Simulation summary

BLYP predicts that alpha-La$_{2}$W$_{2}$O$_{9}$ (remark: doubtful: it includes the strain energy of another functional's geometry) has an energy of formation of -3.1 eV/atom. Experimentally, it has a formation enthalpy of -3707 kJ/mol.
r²SCAN predicts that Ru$_{2}$Rh$_{3}$Pt$_{2}$ (C2/m) has an energy of formation of 0.0 eV/atom.
PET-OMAD-S (machine-learned potential) predicts that Ta4W5 (I4/mmm) has an energy of formation of -0.1 eV/atom.
MS0 gives a sheet of Zr$_{4}$Se$_{3}$Te$_{5}$ (Pm) (1-layer) (remark: doubtful: it includes the strain energy of another functional's geometry) an energy of formation of -1.1 eV/atom.
rev-vdW-DF2 gives SrAg$_{2}$GeSi (I4mm) (remark: doubtful: it includes the strain energy of another functional's geometry) an energy of formation of -0.3 eV/atom.
PBEsol gives CsRbAu2 (Amm2) an energy of formation of -0.2 eV/atom.
r²SCAN gives In2Ga4PSb5 (P3m1) an energy of formation of -0.2 eV/atom.
HSE06 gives Sr$_{3}$Ca$_{3}$Ga$_{4}$P$_{8}$ (C2) an energy of formation of -1.0 eV/atom.
AM05 gives Sc6Sn2S (P-3m1) (remark: doubtful: it includes the strain energy of another functional's geometry) an energy of formation of -0.8 eV/atom.
mBEEF predicts that TiNbSi (P-62m) (remark: doubtful: it includes the strain energy of another functional's geometry) has an energy of formation of -0.6 eV/atom.
r2SCAN+SOC predicts that Ti$_{3}$Mo$_{3}$Ge$_{2}$Si (P$\bar{6}$2m) (remark: doubtful: it includes the strain energy of another functional's geometry) has an energy of formation of -0.5 eV/atom.
PBEsol predicts that CsCaMnCl$_{6}$ (C2) has an energy of formation of -1.7 eV/atom.
BEEF-vdW gives Ti$_{2}$VIr$_{3}$ (P4/mmm) (remark: doubtful: it includes the strain energy of another functional's geometry) an energy of formation of -0.7 eV/atom.
TPSS gives BaMgBi$_{2}$O$_{5}$ (Immm) (remark: doubtful: it includes the strain energy of another functional's geometry) an energy of formation of -1.9 eV/atom.
BEEF-vdW gives NiFe (I4$_{1}$/amd) (remark: doubtful: it includes the strain energy of another functional's geometry) an energy of formation of 0.0 eV/atom.
PBEsol gives CaLaCuTe3 (P21/m) an energy of formation of -1.2 eV/atom.
LAK predicts that RbGeH3 (P21/m) has an energy of formation of -0.2 eV/atom.
HSE06 gives RhPt2Bi4 (C2/m) (remark: doubtful: it includes the strain energy of another functional's geometry) an energy of formation of -0.4 eV/atom.
OFR2 predicts that Mg4Ag4BiSb3 (I4mm) (remark: doubtful: it includes the strain energy of another functional's geometry) has an energy of formation of -0.2 eV/atom.
PBEsol gives Pb$_{3}$SeTe$_{2}$ (Pmmn) an energy of formation of -0.4 eV/atom.
PET-OMat-S (machine-learned potential) gives Hf$_{5}$ZrAlAs$_{2}$ (Amm2) an energy of formation of -0.6 eV/atom.
r2SCAN+D3(BJ) predicts that PtCd4 (I4/m) has an energy of formation of -0.2 eV/atom.
PBEsol+D3(BJ) gives BaGa$_{4}$Al$_{3}$ (P4/mmm) an energy of formation of -0.2 eV/atom.
PET-OMat-S (machine-learned potential) predicts that Ti2TaSi6 (C222) has an energy of formation of -0.5 eV/atom.
r2SCAN+D3(BJ)+SOC predicts that IrRhZnSi (F$\bar{4}$3m) has an energy of formation of -0.6 eV/atom.
PBEsol predicts that RaCoO$_{6}$At (P312) has an energy of formation of -1.2 eV/atom.
WC predicts that Ag$_{3}$TeSe$_{3}$F (R3m) (remark: doubtful: it includes the strain energy of another functional's geometry) has an energy of formation of -0.2 eV/atom.
r2SCAN+D3(BJ) gives CdZnO$_{2}$ (Cmc2$_{1}$) an energy of formation of -1.4 eV/atom.
HSE06 predicts that SrRh$_{2}$Ga$_{2}$ (P4/nmm) (remark: doubtful: it includes the strain energy of another functional's geometry) has an energy of formation of -0.8 eV/atom.
RPA@r2SCAN gives geikielite (magnesium metatitanate) (R$\bar{3}$) (remark: doubtful: it includes the strain energy of another functional's geometry) an energy of formation of -3.2 eV/atom. In the lab, it shows a formation enthalpy of -3.26 eV/atom (298 K, Kubaschewski's thermochemical tables).
HSE06+D3(BJ) predicts that W$_{2}$Mo$_{3}$S$_{2}$Se$_{8}$ (Cm) (remark: doubtful: it includes the strain energy of another functional's geometry) has an energy of formation of -0.8 eV/atom.
LDA gives Y2Pt2Sn (P4/mbm) (remark: doubtful: it includes the strain energy of another functional's geometry) an energy of formation of -1.1 eV/atom.